{"compound": "Ga2Al5P4As3", "space_group": "R3m", "system": "+0.5% biaxial strain in the (10-10) plane", "method": "HSE06", "mean atomic volume [Å^3/atom]": 22}
{"compound": "Ta3Pd", "space_group": "Cmmm", "system": "at 8 GPa", "method": "EAM (force field)", "remark": "doubtful: it relaxed to a cell whose proportions differ from the given one's by over 8%", "mean atomic volume [Å^3/atom]": 17}
{"compound": "Pt6CuSb", "space_group": "P4/mmm", "system": "P4/mmm order with 67% unlike pairs", "method": "r2SCAN+SOC", "mean atomic volume [Å^3/atom]": 15}
{"compound": "Al2Ga2N2PAs", "space_group": "Amm2", "system": "Amm2 order with 67% unlike pairs", "method": "MACE-MPA-0 (machine-learned potential)", "remark": "doubtful: it relaxed to a cell whose proportions differ from the given one's by over 8%", "mean atomic volume [Å^3/atom]": 16}
{"compound": "LuCu6Se8", "space_group": "Fm-3m", "method": "PET-OMat-S (machine-learned potential)", "mean atomic volume [Å^3/atom]": 27}
{"compound": "ordered Sn0.5Ge0.5InP2", "space_group": "Fmm2", "method": "r2SCAN", "mean atomic volume [Å^3/atom]": 24}
{"compound": "MgGeN2", "space_group": "R-3m", "system": "-0.5% uniaxial strain along [1-100]", "method": "PBEsol", "mean atomic volume [Å^3/atom]": 9}
{"compound": "Mg2Ag3Cd3", "space_group": "P-6m2", "method": "PBEsol", "mean atomic volume [Å^3/atom]": 18}
{"compound": "Ta3Ir2PdGaAl2", "space_group": "Amm2", "method": "PET-MAD-S 1.6 (machine-learned potential)", "mean atomic volume [Å^3/atom]": 16}
{"compound": "Cu2Zn3Ga3", "space_group": "R32", "method": "SG4", "mean atomic volume [Å^3/atom]": 14}
{"compound": "MoRu8", "space_group": "I4/mmm", "method": "PBEsol", "mean atomic volume [Å^3/atom]": 14}
{"compound": "CaAl2As2", "space_group": "R-3m", "method": "r2SCAN", "mean atomic volume [Å^3/atom]": 23}
{"compound": "manganese(II) hydride (MnH2)", "space_group": "Fm-3m", "method": "PBEsol", "mean atomic volume [Å^3/atom]": 6}
{"compound": "rock-salt indium monoarsenide", "space_group": "Fm-3m", "system": "at 3 GPa", "method": "LDA", "mean atomic volume [Å^3/atom]": 21, "lab value": "InAs (F-43m) at ambient pressure: volume = 27.79 Å³/atom (diffraction)"}
{"compound": "Mn2AuCuN", "space_group": "P4/mmm", "method": "r2SCAN", "mean atomic volume [Å^3/atom]": 13}
{"compound": "Mg2RhAl3", "space_group": "R-3m", "system": "at 10 GPa", "method": "HSEsol", "mean atomic volume [Å^3/atom]": 15}
{"compound": "C6H11NSe5", "space_group": "P1", "method": "rVV10", "mean atomic volume [Å^3/atom]": 13}
{"compound": "ordered Ga0.375Al0.625As0.375Sb0.625", "space_group": "R3m", "method": "PBEsol", "mean atomic volume [Å^3/atom]": 27}
{"compound": "PtPd2Cu9", "space_group": "P4/mmm", "method": "r2SCAN", "mean atomic volume [Å^3/atom]": 12}
{"compound": "Li2MoO4", "space_group": "Fd-3m", "method": "r2SCAN", "mean atomic volume [Å^3/atom]": 11, "lab value": "Li2MoO4 (R-3): volume = 13.49 Å³/atom (150 K, diffraction)"}
{"compound": "K2NiF4-type dicalcium germanate", "space_group": "I4/mmm", "method": "HSE06", "mean atomic volume [Å^3/atom]": 12, "lab value": "Ca2GeO4 (Pnma): volume = 14.46 Å³/atom (295 K, diffraction)"}
{"compound": "Ti5MoFe6", "space_group": "Immm", "method": "SevenNet-l3i5 (machine-learned potential)", "mean atomic volume [Å^3/atom]": 13}
{"compound": "gahnite (zinc aluminate)", "system": "-0.5% uniaxial strain along [110]", "method": "HSE06", "mean atomic volume [Å^3/atom]": 9, "lab value": "unstrained ZnAl2O4 (Fd-3m): volume = 9.44 Å³/atom (diffraction)"}
{"compound": "Zr4Ti4Ag3Hg", "space_group": "I4mm", "method": "SevenNet-l3i5 (machine-learned potential)", "mean atomic volume [Å^3/atom]": 20}